Calculated properties

| Formula | Symmetry | Case | Theory | Cell volume per atom [Å³ per atom] | measured |
|---|---|---|---|---|---|
| PtNiGe2 | No. 31 | (001) plane strained biaxially by +1% | r²SCAN | 15.1 | - |
| GaAl2Sb2As | No. 44 | (001) plane strained biaxially by +1% | CHGNet 0.3.0 (machine-learned potential) | 27.7 | - |
| filled skutterudite BaFe4Sb12 | - | - | SevenNet-0 (machine-learned potential) | 23.3 | - |
| Sr2HfTiO6 | P4/mcc | - | PBEsol | 12.6 | - |
| AgLaNCl | No. 160 | (0001) plane strained biaxially by +2% | LDA | 19.5 | - |
| PtTe2 | P-3m1 | at 4.5 GPa | LDA | 22.6 | PtTe2 (P-3m1) at ambient pressure: volume 24.43 Å³/atom (diffraction) |
| Sc3C2F | No. 164 | - | PBEsol | 12.9 | - |
| ordered Ga1.5Al0.5O3 | No. 8 | uniaxial strain ∥ [100]: +1.2% | GFN1-xTB (tight binding) | 11.1 | - |
| ordered CdSe0.5S0.5 | No. 115 | - | SCAN | 26.8 | - |
| Pd4Ni2Ge3 | No. 38 | - | LDA | 13.5 | - |
| Fe3Ag3Ga2 | Pmmm | - | MACE-MPA-0 (machine-learned potential) | 15.0 | - |
| ordered ZrGe0.5Si1.5 | No. 5 | - | PBEsol | 16.6 | - |